Simulation summary

CsCl-type AlRu was studied in LDA, where its V/N equals 12.9 Å³/atom. In experiments on it, the volume is 13.39 Å³/atom (diffraction).
PbNa2O2 (P212121, no. 19) was studied in SevenNet-l3i5+D3(BJ) (machine-learned potential), where its heat of formation equals -1.34 eV per atom.
MnNdO3 (Pm-3m, no. 221) was studied in MACE-MPA-0 (machine-learned potential) (remark: not the ground state), where its Hill shear modulus equals 90.29 GPa, its Young's modulus (Voigt–Reuss–Hill average) equals 232.5 GPa, its stiffness matrix element C11 equals 306.7 GPa, its stiffness matrix element C12 equals 120.6 GPa, its stiffness matrix element C44 equals 88.51 GPa and its ν (Hill average) equals 0.288.
Within PBE, Pd2CuSn (P-6m2) is found to have a heat of formation of -0.08 eV per atom.
Zn5CdS3Se3 (Cm, no. 8) was studied in PET-OMat-S (machine-learned potential), where its V/N equals 22.8 Å³/atom.
Within PBE, Zr4S3Se5 (P3m1, no. 156) (remark: doubtful: it includes the strain energy of another functional's geometry) is found to have a heat of formation of -1.42 eV per atom.
Sn2KI5 (I4/mcm, no. 140) was studied in PET-MAD-S 1.6 (machine-learned potential), where its V/N equals 39.8 Å³/atom.
Within PET-OMAD-S (machine-learned potential), Mg2HgSeTe2 (I-4m2) (on the lattice of Cd2HgSeTe2) is found to have a Hill shear modulus of 11.12 GPa, a Young's modulus (Voigt–Reuss–Hill average) of 30.12 GPa, a stiffness matrix element C11 of 54.88 GPa, a stiffness matrix element C12 of 20.27 GPa, a stiffness matrix element C13 of 29.99 GPa and a stiffness matrix element C33 of 40.67 GPa.
Within PBE+D3(BJ), MgSnO2 (P4mm, no. 99) (remark: doubtful) is found to have a hole eff. mass (directional harmonic avg.) of 1.649 m₀.
Within r2SCAN, B2 MnZn (Pm-3m) is found to have a density of states N(E) averaged over approximately EF ± 0.4 eV of 0.393 states/eV per atom and a largest local spin magnetic moment μ_spin of 3.824 Bohr magnetons. Measurements on Mn0.50Zn0.50 (alloy, β1, CsCl type, Pm-3m) find an ordered moment of 3.4 μB (for Mn, canted, total Mn moment, neutron diffraction).
Within r2SCAN, Al2InScN4 (P4/mmm, no. 123) is found to have a bulk elastic modulus of 227 GPa.
CaH12O6Br2 (P321, no. 150) ([0001] axis strained uniaxially by -1%) was studied in vdW-DF-cx, where its V/N equals 10.1 Å³/atom. In experiments on unstrained CaH12O6Br2 (P321), the volume is 11.04 Å³/atom (diffraction).
Within r2SCAN, NbTaSi2C4 (P3m1, no. 156) (P3m1 ordering, 10% unlike pairs) (remark: doubtful: it includes the strain energy of another functional's geometry) is found to have a configurational energy relative to the ordered P3m1 structure containing 40% unlike pairs of -93.35 meV per atom.
Ti2La2O5Te (P4/mmm, no. 123) was studied in SCAN, where its density of states N(E) averaged over approximately EF ± 0.2 eV equals 0.401 states/eV per atom.
Within mBJ, MnAl2O4 spinel (Fd-3m) (-2.4% biaxial strain in the (001) plane) is found to have a magnetic moment per atom of 0.00 μ_B/atom.
Within PET-OMAD-S+D3(BJ) (machine-learned potential), SeS2 (C2, no. 5) (P1 ordering, 33% unlike pairs) (remark: doubtful: it relaxed to a cell whose proportions differ from the given one's by over 8%) is found to have a V/N of 20.7 Å³/atom.